DFT results

Crystal; Symmetry; Functional; Remark; Highest zone-center phonon frequency [cm-1]; lab value
Bi2MgSe4; R-3m; r2SCAN+rVV10; without LO-TO splitting; 252; -
Mg3TeO6; R-3; DFT-r2SCAN; without LO-TO splitting; 778; -
CuBC4N4; P-43m; DFT-r2SCAN; without LO-TO splitting; 2315; -
BaNiF6; R-3m; r2SCAN+U; "has imaginary modes; without LO-TO splitting"; 634; -
Sn(BF4)2; C2/m; r2SCAN+rVV10; "has imaginary modes; without LO-TO splitting"; 1076; -
Sc6Al2O; Fm-3m; DFT-r2SCAN; without LO-TO splitting; 427; -
K3NpO4; P2/c; DFT-r2SCAN; without LO-TO splitting; 620; -
MoO(PO4); P4/n; r2SCAN+U+rVV10; without LO-TO splitting; 1143; -
cubic Li3Bi; Fm-3m; DFT-r2SCAN; without LO-TO splitting; 315; -
NiPt(BO3)2; R-3; r2SCAN+U; without LO-TO splitting; 1295; -
Sr3Fe2RuO9; P-3m1; r2SCAN+U; "has imaginary modes; without LO-TO splitting"; 773; -
VPt; P4/mmm; DFT-r2SCAN; without LO-TO splitting; 228; -
rock salt ZnO; -; DFT-r2SCAN; without LO-TO splitting; 240; ZnO (P63mc): highest zone-centre phonon = 551.7 cm⁻¹ (single crystal, 10 K, inelastic neutron scattering)
A15 V3Si; -; DFT-r2SCAN; without LO-TO splitting; 350; -
RhBO3; R-3c; DFT-r2SCAN; without LO-TO splitting; 1299; -
Mg3PN; P4/mbm; DFT-r2SCAN; "has imaginary modes; without LO-TO splitting"; 581; -